Calculated properties

Compound; Space group; System; Method; Volume [Å³/atom]; observed
rhombohedral Pb₂SnHfO₆; R3m; -1.5% uniaxial strain along [11-20]; PET-MAD-S 1.6 (machine-learned potential); 14.0; -
hexagonal BAs; P6₃/mmc; -; r2SCAN+rVV10; 12.4; BAs (F-43m): volume 13.63 Å³/atom (diffraction)
tetragonal Sr₂CaTi₃O₉; P4/mmm; at 6 GPa; DFT-PBEsol; 11.3; -
WMoO6; Pmm2; +1% biaxial strain in the (010) plane; DFT-PBE; 14.7; -